Calculated properties

With DFT-PBEsol, we obtain for LaPt₂Au₂ (Immm) a volume of 19.8 Å³/atom.

With DFT-HSE06, we obtain for Ta₂Mn₂NbNi (C2/m) a volume of 14.1 Å³/atom.

With DFT-HSE06, we obtain for ordered ZnSe₀.₁₂₅Te₀.₈₇₅ (Pmm2) a volume of 28.2 Å³/atom.

Calculations on CaIrIn₄ (Pmma) with DFT-r2SCAN yield a volume of 23.3 Å³/atom.

Calculations on Sc₄C₂SbP (Amm2) with DFT-PBEsol yield a volume of 16.4 Å³/atom.

With DFT-PBEsol, we obtain for K₂NaGa₃Te₆ (C2/m) a volume of 29.1 Å³/atom.

With DFT-PBEsol, we obtain for ordered MgGeSe₁.₅Te₁.₅ (Cm) (remark: doubtful: it relaxed to a cell whose proportions differ from the given one's by over 8%) a volume of 25.9 Å³/atom.

With SevenNet-0 (machine-learned potential), we obtain for YScN₂ (I4₁/amd) a volume of 13.2 Å³/atom.

Calculations on Ca₄GeTe₂S₃ (C2) with DFT-PBEsol yield a volume of 25.7 Å³/atom.

Calculations on CaTi2In2Ga2 (Imm2) with DFT-HSE06 yield a volume of 20.1 Å³/atom.

With DFT-PBEsol, we obtain for ordered Ni₂Sn₀.₅Ge₀.₅S₄ (F4̄3m) a volume of 17.0 Å³/atom.

With DFT-PBEsol, we obtain for SrIn₅ (P6/mmm) a volume of 26.7 Å³/atom.

As measured, CdS (F-43m) has a volume of 24.81 Å³/atom (diffraction). Calculations on zincblende cadmium sulfide with TM yield a volume of 25.2 Å³/atom.

With DFT-r2SCAN, we obtain for Zr₂Ti₂CuAg (P4mm) a volume of 18.2 Å³/atom.

With DFT (LDA), we obtain for cobalt phosphosulfide (P2₁/c) a volume of 12.8 Å³/atom.

With MACE-MPA-0 (machine-learned potential), we obtain for AuBe5-type UNi₅ a volume of 13.0 Å³/atom.